Computed values

DFT-PBEsol predicts that FHLi2 (space group C2/m) has a longitudinal wave speed c_L in a polycrystal of 8.100 km/s, a speed of sound (shear waves, polycrystal) of 5.168 km/s and a Debye temperature derived from elastic moduli of 844.6 K. MACE-MPA-0 (machine-learned potential) predicts that K2PRb (space group Fm-3m) (remark: without LO-TO splitting) has a top zone-centre optical mode of 150 cm⁻¹. GLLB-SC gives SSe2Sr3 (space group Immm) (remark: doubtful) an electron effective mass m* of 0.43 m0. DFT (LDA) gives BaCaS4Sr2 (space group Cmmm) (remark: doubtful: it includes the strain energy of another functional's geometry) a mixing enthalpy with respect to Cmmm BaSr3S4 and Cmmm BaCa3S4 of -6.735 meV/atom. r²SCAN+rVV10 predicts that BaO4Sr3 (space group Cmmm) (remark: doubtful: it includes the strain energy of another functional's geometry) has a ΔE_f of -3.0 eV/atom. DFT-PBEsol predicts that CuAsSe (space group P-3m1) (remark: without LO-TO splitting) has a top zone-centre optical mode of 263 cm⁻¹. PET-MAD-S 1.6 (machine-learned potential) gives Sc2ZrRu3Si3 (space group Amm2) a mean atomic volume of 16 Å³ per atom. DFT-PBEsol gives NaLiSn2Br6 (space group R3) a static relative permittivity of 23. PET-OMat-S (machine-learned potential) predicts that FePTe (space group P21/c) (remark: without LO-TO splitting) has a top zone-centre optical mode of 432 cm⁻¹. DFT (r2SCAN) predicts that CdHgZn2Se4 (space group P3m1) (at 2 GPa) has a mean atomic volume of 25 Å³ per atom. RPA@PBEsol predicts that rhodium metal (space group P63/mmc) (remark: doubtful: it includes the strain energy of another functional's geometry) has an energy relative to fcc of 25.81 meV/atom. In experiments on Al3Pt2 (P-3m1), the formation enthalpy is -475 kJ/mol (quoted from the de Boer and Pretorius compilations). hybrid DFT (HSE06) gives Al3Pt2 (space group P-3m1) a ΔE_f of -1.2 eV/atom. hybrid DFT (HSE06) predicts that C4HfNbSi2 (space group P3m1) (-0.75% (0001) biaxial strain) (remark: without LO-TO splitting) has a top zone-centre optical mode of 833 cm⁻¹. DFT (LDA) predicts that IrRu3 (space group P-6m2) has a mean atomic volume of 13 Å³ per atom. DFT-PBEsol predicts that BGa3P4 (space group Cm) has a ΔE_f of -0.2 eV/atom. In the lab, unstrained BaTiO3 (tetragonal, P4mm) shows a band gap of 3.3 eV. evGW0@r²SCAN predicts that rhombohedral BTO (+1.5% uniaxial strain parallel to [11-20]) has a calculated band gap of 4.2 eV. r²SCAN+rVV10 gives Nb3Se2Te4 (space group P3m1) a ΔE_f of -0.6 eV/atom. DFT (r2SCAN) predicts that HgMgO2 (space group R-3m) has a mean atomic volume of 13 Å³ per atom. DFT-PBEsol gives Ba2KO5Sb (space group Immm) (constrained to the KBa2BiO5 lattice) a minimum optical phonon frequency ω_min at the Γ point (imaginary modes negative) of -39.85 cm⁻¹, an average ε_∞ of 3.869 and a mean long-wavelength refractive index of 1.967. PBEsol+U gives Ag2AlCa2 (space group Immm) an average DOS within approximately ±0.2 eV of the Fermi level of 0.468 states/eV per atom. DFT (r2SCAN) predicts that Si4GeC3 (space group Cm) has an average DOS within approximately ±0.4 eV of the Fermi level of 0.149 states/eV per atom, a largest normal-mode wavenumber at the simulation cell's Brillouin-zone center of 813.7 cm⁻¹ and a mixing enthalpy with respect to C2/m SiGe and C2/m SiC of 105.5 meV/atom. r²SCAN+rVV10 gives Br6Tl2Zr (space group R-3) an electron effective mass m* of 1.54 m0. DFT-PBEsol gives O2SnSr (space group Pmmn) a minimum optical phonon frequency ω_min at the Γ point (imaginary modes negative) of 44.10 cm⁻¹. Measurements on CdO (Fm-3m) find a volume of 12.94 Å³/atom (diffraction). MACE-MPA-0 (machine-learned potential) predicts that cadmium oxide (space group R3m) has a mean atomic volume of 17 Å³ per atom. optB86b-vdW predicts that Mn2SiSe4 (space group Cmmm) (remark: doubtful: it includes the strain energy of another functional's geometry) has a ΔE_f of -0.3 eV/atom. MACE-MPA-0 (machine-learned potential) predicts that Sb2Al3As5 (space group I-4m2) (at 3 GPa) has a minimum optical phonon frequency ω_min at the Γ point (imaginary modes negative) of -35.48 cm⁻¹. optB88-vdW predicts that CaAg3Ga (space group I4mm) has a calculated band gap of 0.0 eV. DFT (r2SCAN) gives AgAuCuPSe4 (space group I-4) (remark: doubtful: the cell and its end members may not have kept one structure) a mixing enthalpy with respect to I-4 Ag2CuPSe4 and I-4 Au2CuPSe4 of -2.138 meV/atom. hybrid DFT (HSE06) predicts that BBeZn (space group F-43m) has a mean atomic volume of 10 Å³ per atom. DFT (r2SCAN) predicts that Ag3Ni2 (space group R-3m) has a mean atomic volume of 15 Å³ per atom. hybrid DFT (HSE06) gives Heusler AlCu2Sc an average DOS within approximately ±0.2 eV of the Fermi level of 0.288 states/eV per atom and an average band velocity magnitude at E_F of 7.310 10⁵ m/s. hybrid DFT (HSE06) predicts that rubidium tellurite (space group P321) has a cell length a of 6.566 Å, a unit cell dimension c of 7.593 Å, a ρ of 4.060 g/cc, an average distance from each atom to its closest neighbor of 2.216 Å, a shortest Rb–X distance (X in the first shell) of 2.857 Å and a maximum distance from Rb to its first-shell neighbors of 3.224 Å.